Computed values

Crystal  Symmetry  Case  Theory  Remark  Result  experiment
ordered Cs<sub>0.5</sub>K<sub>0.5</sub>F  P4/mmm, No. 123  -  r²SCAN+D3(BJ)  -  average volume per atom 23.4 Å³/atom  -
LaLuO3  P-3m1  -  HSE06 hybrid DFT  -  calculated lowest direct band-gap energy E<sub>dir</sub> 5.612 eV  LaLuO3 (perovskite, Pnma): optical gap = 5.6 eV
B2 HfCo  -  -  DFT (PBE)  not the ground state; doubtful  net magnetization 0.36 Bohr magnetons per atom  -
ordered MoSe<sub>0.5</sub>S<sub>1.5</sub>  -  2D form, biaxial in-plane strain ε = -1.6%  GFN1-xTB (tight binding)  -  wavenumber of the lowest-lying optical phonon at the Brillouin zone centre (negative if imaginary) 110.6 cm-1  -
BiAsSeTe<sub>2</sub>  R3m, No. 160  -  PET-OMat-S+D3(BJ) (machine-learned potential)  -  average volume per atom 28.6 Å³/atom  -
HgGeN<sub>2</sub>  P-6m2, No. 187  -  DFT-LDA  doubtful: it includes the strain energy of another functional's geometry  ΔE<sub>f</sub> 1.04 eV per atom  -
CsH<sub>2</sub>SbO<sub>4</sub>  P2<sub>1</sub>, No. 4  -  DFT (PBE)  -  mean distance d<sub>avg</sub> of the 4 nearest atoms from the Sb site 1.913 Å  -
ordered Hf<sub>0.25</sub>Zr<sub>0.75</sub>O<sub>2</sub>  Pm, No. 6  under biaxial strain of +1.2% in the (001) plane  DFT (PBEsol)  doubtful  electron effective mass m* 1.70 m₀  -
titanium(IV) oxide  P3<sub>1</sub>21, No. 152  -  PBE+U  -  calculated electronic band gap 3.91 eV  TiO2 (phase not stated): band gap = 3.03 eV (300 K)
V3Ga2C  P4132  -  DFT (PBE)  -  average volume per atom 12.3 Å³/atom  -
CsCl-type ruthenium monoaluminide  -  -  DFT (PBEsol)  -  D(E) averaged from about 0.2 eV below to about 0.2 eV above E<sub>F</sub> 0.785 states/eV per atom; average electron speed at the Fermi level 5.625 10⁵ m/s  -
spinel CdIn2Se4  Fd-3m  -  DFT-LDA  doubtful: the gap is so narrow that the bands may be crossed or inverted  calculated electronic band gap 0.13 eV  CdIn2Se4 (α, P-42m): band gap = 1.55 eV (indirect, photoconductivity)
ordered W<sub>0.5</sub>Mo<sub>0.5</sub>STe  P-6m2, No. 187  -  PBE+D3(BJ)  -  ΔE<sub>f</sub> -0.46 eV per atom  -
ordered AlP<sub>0.75</sub>As<sub>0.25</sub>  Pmm2, No. 25  -  DFT-LDA  -  polycrystalline transverse sound velocity 4.056 km s⁻¹; Debye characteristic temperature from elastic data 489.6 K  -
trimagnesium diphosphide  Pn-3m, No. 224  -  DFT (PBE)  -  ΔE<sub>f</sub> -0.50 eV per atom  Mg3P2 (Ia-3): formation enthalpy = -464.6 kJ/mol (298 K, relative to white phosphorus)
In6Se5S  -  sheet, +2.4% biaxial strain in its plane  DFT (PBEsol)  -  E<sub>strained</sub> − E<sub>unstrained</sub> 8.300 meV atom⁻¹; avg. in-plane σ<sub>2D</sub> (tension > 0) 1.561 N/m  -
YMnBi<sub>2</sub>  I4/mmm, No. 139  under biaxial strain of +1.5% in the (100) plane  DFT (PBE)  -  D(E) averaged from about 0.2 eV below to about 0.2 eV above E<sub>F</sub> 0.516 states/eV per atom; near-E<sub>F</sub> spin polarization -46.84 %; maximum spin magnetic moment on a single atom 3.854 μB; E<sub>strained</sub> − E<sub>unstrained</sub> 2.728 meV atom⁻¹; avg. in-plane stress (+ = tension) 1.253 GPa  -
Hf2Ti2CN3  R-3m  -  SevenNet-l3i5 (machine-learned potential)  without LO-TO splitting  highest-frequency Γ mode without LO–TO splitting 592 cm-1  -
L12 ScPt3  Pm-3m  -  SevenNet-0 (machine-learned potential)  -  average volume per atom 16.1 Å³/atom  volume = 15.50 Å³/atom (diffraction)
SrPdGa3  Cmcm  +3% uniaxial strain along [100]  SevenNet-l3i5 (machine-learned potential)  doubtful: it relaxed to a cell whose proportions differ from the given one's by over 8%  average volume per atom 21.2 Å³/atom  -
WO2  -  sheet  HSE06@PBE  -  CBM depth below vacuum 4.46 eV  -
CaY  Pm-3m  -3% uniaxial strain along [110]  vdW-DF-cx  -  average volume per atom 33.8 Å³/atom  -
TaCo<sub>2</sub>Al  P4/mmm, No. 123  -  MACE-MPA-0 (machine-learned potential)  doubtful: it relaxed to a cell whose proportions differ from the given one's by over 8%  elastic constant C<sub>44</sub> 76.75 GPa; Poisson's ratio (Voigt–Reuss–Hill average) 0.350; speed of sound (longitudinal, polycrystalline) 5.356 km s⁻¹; polycrystalline transverse sound velocity 2.572 km s⁻¹; Debye characteristic temperature from elastic data 366.2 K  -
CoCu  P4/mmm, No. 123  -  DFT (PBEsol)  doubtful  total-energy difference E − E(ordered R-3m) 39.49 meV atom⁻¹  -
samarium metal  P6<sub>3</sub>/mmc, No. 194  -  r2SCAN meta-GGA  -  calculated electronic band gap 0.00 eV  Sm (rhombohedral): band gap = 0 eV (metallic, no gap)
RbYCuN<sub>2</sub>  P-4m2, No. 115  -  SevenNet-0 (machine-learned potential)  -  average volume per atom 21.4 Å³/atom  -
dimagnesium silicate  P-3m1, No. 164  initially P-3m1  r2SCAN meta-GGA  -  theoretical density 3.219 g cm⁻³; average nearest-neighbor distance ⟨d<sub>NN</sub>⟩ 1.767 Å; unit cell dimension a 5.925 Å; cell parameter along the c axis 4.774 Å; d<sub>min</sub>(Mg–any atom) 2.043 Å  Mg2SiO4 (forsterite, Pnma): density = 3.22 g/cm³ (specific gravity)
δ-tungsten mononitride  -  -  DFT (PBE)  -  unit cell dimension a 2.867 Å; cell parameter along the c axis 2.914 Å; theoretical density 15.83 g cm⁻³; average nearest-neighbor distance ⟨d<sub>NN</sub>⟩ 2.205 Å; min. N–1NN distance 2.205 Å; first-shell N bond distance (max.) 2.205 Å  a = 2.893, c = 2.826 Å (hexagonal, WC type (Bh), possibly oxygen-containing), density = 15940 kg/m³ (hexagonal)
Bi2TiAlO6  R3  -  DFT (PBEsol)  -  ΔE<sub>f</sub> -2.15 eV per atom  -
ordered InGa<sub>0.5</sub>Al<sub>0.5</sub>O<sub>3</sub>  R3, No. 146  -  SevenNet-0+D3(BJ) (machine-learned potential)  -  K<sub>0</sub> 181 GPa  -
ordered AlIn<sub>0.5</sub>Ga<sub>0.5</sub>O<sub>3</sub>  R3, No. 146  -  DFT (PBEsol)  without LO-TO splitting  highest-frequency Γ mode without LO–TO splitting 678 cm-1  -
Rb2AuInI6  P4/mmm  -  DFT-LDA  doubtful: it includes the strain energy of another functional's geometry  ΔE<sub>f</sub> -1.02 eV per atom  -